How well do first-principles methods describe H14SiC4N2F6 (P-1)?

### Volume
| source | value | notes |
|---|---|---|
| measured | 8.58 Å³/atom | 296 K, diffraction |
| r2SCAN+rVV10 | 7.86 Å³/atom | calculated |